Computed values

Pb2NiWO6 (space group Fm-3m), uniaxial [001] strain of -2%
functional: GGA-PBEsol
calculated electronic band gap: 0.69 eV

HfNbCN (space group R3m), -1.5% uniaxial strain along [1-100]
functional: DFT-LDA
calculated electronic band gap: 0.00 eV

GaAlNAs (space group R3m), +1% strain along [0001], no Poisson relaxation
functional: r²SCAN
calculated electronic band gap: 0.00 eV

Sc3InN4 (space group Cmmm), +2% strain along [001], no Poisson relaxation
functional: HSEsol
calculated electronic band gap: 1.75 eV

rock salt CdS
functional: rev-vdW-DF2
remark: doubtful: the gap is so narrow that the bands may be crossed or inverted
calculated electronic band gap: 0.14 eV
measured: CdS (P63mc): band gap 2.41 eV

C, 2D sheet, uniaxial strain of -1% in the sheet plane, transverse to the shortest primitive vector
functional: revPBE
calculated electronic band gap: 0.00 eV

BiIn2SbTe6, 2D sheet, uniaxial ε = -1% along the shortest lattice translation
functional: GGA-PBE
calculated electronic band gap: 0.16 eV

TaPtS3Se, 2D sheet, biaxially strained in plane by -2%
functional: GGA-PBEsol
calculated electronic band gap: 0.00 eV

Hg3SeTe2 (space group P-3m1), at a pressure of 1 GPa
functional: PW91
calculated electronic band gap: 0.00 eV

WMoSTe3 (space group P3m1)
functional: r²SCAN+rVV10
calculated electronic band gap: 0.29 eV

SnGeO4 (space group Pnc2), +3% biaxial strain parallel to (001), zero out-of-plane strain
functional: PBE0@PBE
calculated electronic band gap: 2.99 eV

Ru4IrCu3Al6 (space group Amm2), biaxially strained by +0.5% in the (001) plane
functional: vdW-DF
calculated electronic band gap: 0.00 eV

HfTi3O8 (space group C2/m)
functional: GW (G₀W₀@PBEsol)
calculated electronic band gap: 3.36 eV

InB2P3 (space group Fmm2)
functional: HSEsol
calculated electronic band gap: 0.00 eV

ScInN2 (space group Pmn21)
functional: B3PW91
calculated electronic band gap: 2.88 eV

Cd5SSe4 (space group R3m)
functional: HSE
calculated electronic band gap: 1.60 eV

MgPbF6 (space group P4/mmm), at a pressure of 4.5 GPa
functional: r²SCAN
calculated electronic band gap: 0.00 eV

Sn2AsBr (space group Amm2), uniaxial [100] strain of -3%
functional: rev-vdW-DF2
calculated electronic band gap: 0.00 eV

Ga2TeSe (space group R3m)
functional: HSE03
calculated electronic band gap: 0.81 eV
measured: GaTe0.5Se0.5 (alloy, monoclinic, C2/m): band gap 1.8 eV (nanostructure, photoluminescence)

GaAlSe3 (space group Cm)
functional: HSE06@PBE
calculated electronic band gap: 1.38 eV

Mg2Sb2Te5 (space group P-3m1), lattice fixed to that of Cd2Sb2Te5
functional: PBE+D3(BJ)
calculated electronic band gap: 0.20 eV

Ga3AlN4 (space group Cm), biaxially strained by -3% in the (010) plane
functional: HSE06@PBE
calculated electronic band gap: 3.72 eV
measured: Al0.25Ga0.75N (alloy, amorphous): optical gap 4.1 eV (film, from transmission cutoff near 300 nm, UV-visible transmission)

Al6N5As (space group R32), at a pressure of 4.5 GPa
functional: rev-vdW-DF2
calculated electronic band gap: 0.63 eV

Ta3NbN4 (space group P3m1)
functional: GGA-PBE
calculated electronic band gap: 0.00 eV

TiMoAl6 (space group Cmmm)
functional: r²SCAN
calculated electronic band gap: 0.00 eV

BaPd2CTe (space group P4mm), biaxially strained by -2% in the (001) plane
functional: GGA-PBEsol
calculated electronic band gap: 0.00 eV

SnPb3C2Ge2 (space group P3m1)
functional: r²SCAN+SOC
calculated electronic band gap: 0.00 eV

SnCd3Se2Te2 (space group C2/m), biaxially strained by +1% in the (001) plane
functional: GGA-PBEsol
calculated electronic band gap: 0.00 eV

GeSi3O8 (space group C2)
functional: GW (G₀W₀@PBE)
calculated electronic band gap: 8.08 eV

RuNiAl3 (space group I4mm), at a pressure of 5 GPa
functional: GGA-PBE
calculated electronic band gap: 0.00 eV

Ni2STe (space group R3m), -3.6% biaxial strain in the (0001) plane, other dimensions held
functional: PBE+D3(BJ)
calculated electronic band gap: 0.00 eV

SnO, 2D sheet, biaxially strained in plane by +1%
functional: GGA-PBEsol
calculated electronic band gap: 2.94 eV